Within DFT-r2SCAN, MgCdZn<sub>4</sub>P<sub>4</sub> in C2/m, monoclinic is found to have a density of 4.887 g/cm³, a mean distance to the nearest neighbour of 2.482 Å, a lattice constant a of 14.82 Å, a lattice constant b of 3.943 Å, a lattice constant c of 6.829 Å and a β of the conventional cell of 117.3 °. Ca<sub>4</sub>Bi<sub>4</sub>O<sub>8</sub>IBrCl<sub>2</sub> in Cm, monoclinic was studied in DFT-r2SCAN, where its hole mass (harmonic mean over directions) equals 1.816 m_e. Within DFT-r2SCAN, the (101) surface of Ti2VGe2 in P4/mbm (7.7 Å film) is found to have a surface energy of 2.2 J/m2. Within SOGGA, HfTiTe<sub>3</sub> in P2<sub>1</sub>/m, monoclinic is found to have a volume of 25 Å³/atom. The neutral Ga<sub>Cr</sub> defect (6-fold site) in Cr<sub>3</sub>GaC<sub>2</sub> in P6<sub>3</sub>/mmc, hexagonal (48-atom cell, μ<sub>i</sub> = μ<sub>i</sub>(pure element)) was studied in DFT-PBEsol, where its defect formation energy equals 3.3 eV. Within DFT-PBEsol, Sn<sub>3</sub>Si<sub>2</sub> in R3m, rhombohedral is found to have a volume of 28 Å³/atom. ZnIrBa$_2$O$_6$ in No. 225 was studied in DFT-HSE06 (remark: not the ground state), where its energy of formation equals -1.8 eV/atom. Within DFT-HSE06, the neutral V<sub>Nb</sub> defect in NbPtPd<sub>4</sub> in Cmmm, orthorhombic (36-atom cell, μ<sub>i</sub> = μ<sub>i</sub>(pure element)) (remark: doubtful: it includes the strain energy of another functional's geometry) is found to have a defect formation energy of 3.0 eV. The Pb<sub>In</sub> defect in InBiO<sub>2</sub> in R-3m, rhombohedral (1 out of 7) was studied in DFT-HSE06 (remark: doubtful), where its substitution energy equals 1.8 eV. Within DFT-r2SCAN, the Ga<sub>Zn</sub> defect in Ti<sub>3</sub>WZn<sub>2</sub> in P4/mmm, tetragonal (1 out of 8) is found to have a substitution energy of -0.8 eV. A nanosheet of PbCdBr<sub>2</sub>I<sub>2</sub> in C2/m, monoclinic (3L) was studied in r2SCAN+D3(BJ), where its mean distance to the nearest neighbour equals 2.923 Å, its height between the outermost atoms equals 16.93 Å and its mean spacing of the layers equals 6.661 Å. Within TM, CoGa2 in I4/mmm (remark: doubtful: it includes the strain energy of another functional's geometry) is found to have an energy of formation of -0.2 eV/atom. The (101) surface of MgSc3Fe2 in P4/mmm (11.9 Å film) was studied in DFT-r2SCAN, where its net moment equals 0.5 μB/atom. Ir<sub>2</sub>CuZn<sub>3</sub> in P2/m, monoclinic was studied in DFT-r2SCAN, where its volume equals 13 Å³/atom. a (1 0 0)-oriented U<sub>2</sub>Pd<sub>2</sub>In surface in P4/mbm, tetragonal (d<sub>slab</sub> = 3.7 Å) was studied in DFT-r2SCAN, where its calculated band gap equals 0.0 eV. Measurements on bulk U2Pd2In (P4/mbm) find a band gap of 0 eV (a metal, no gap). Ni substituting for Zn in wurtzite ZnS in P63mc (1 in 18) was studied in DFT-r2SCAN, where its lattice constant a equals 3.801 Å, its lattice constant c equals 6.221 Å, its mean distance from the doped site to its 4 nearest neighbours equals 2.279 Å and its change in volume per atom equals -0.579 %. Within r2SCAN+SOC, a (1 1 0)-oriented MoRu<sub>2</sub>Si surface in P4/mmm, tetragonal (d<sub>slab</sub> = 4.0 Å) is found to have a surface energy of 2.6 J/m2. The Ta<sub>Sn</sub> defect in 1T-tin disulfide (1 out of 9) was studied in r2SCAN+D3(BJ), where its lattice constant a equals 3.657 Å, its lattice constant c equals 5.915 Å, its mean distance from the doped site to its 6 nearest neighbours equals 2.482 Å and its change in volume per atom equals -0.465 %. A slab model of the (110) surface of MoMn<sub>2</sub>Al (t ≈ 8 Å, outermost Al atoms replaced with Ga) was studied in PBEsol+DMFT, where its largest lasting moment of a d shell in the paramagnet equals 1.827 μB, its largest instantaneous moment of a d shell equals 2.644 μB and its mass enhancement of the quasiparticles equals 2.834. Within PET-MAD-S 1.6+D3(BJ) (machine-learned potential), a (11-20)-oriented KClF<sub>2</sub> surface in R-3m, rhombohedral (d<sub>slab</sub> = 13.0 Å) is found to have a surface energy of 0.2 J/m2. The Al<sub>Ni</sub> defect in LaRhNiSi<sub>2</sub> in I-4m2, tetragonal (1 out of 5) was studied in PBEsol+DMFT, where its largest lasting moment of a d shell in the paramagnet equals 0.125 μB and its largest instantaneous moment of a d shell equals 1.179 μB. Within DFT-r2SCAN, a (1 0 0)-oriented Cs<sub>2</sub>CuBrCl<sub>6</sub> surface in I4/mmm, tetragonal (d<sub>slab</sub> = 11.2 Å) is found to have an ionization energy of 6.9 eV. Within DFT-HSE06, a (1 1 0)-oriented Ag<sub>2</sub>HgGeS<sub>2</sub>Se<sub>2</sub> surface in Fmm2, orthorhombic (d<sub>slab</sub> = 11.5 Å) is found to have an electron affinity of 4.9 eV. The S<sub>Te</sub> defect (3-fold site) in SnSb<sub>2</sub>Te<sub>4</sub> in R-3m, rhombohedral (1 out of 16) was studied in HISS, where its calculated widest gap near the Fermi level equals 0.690 eV and its calculated gap between filled and empty levels equals 0.690 eV.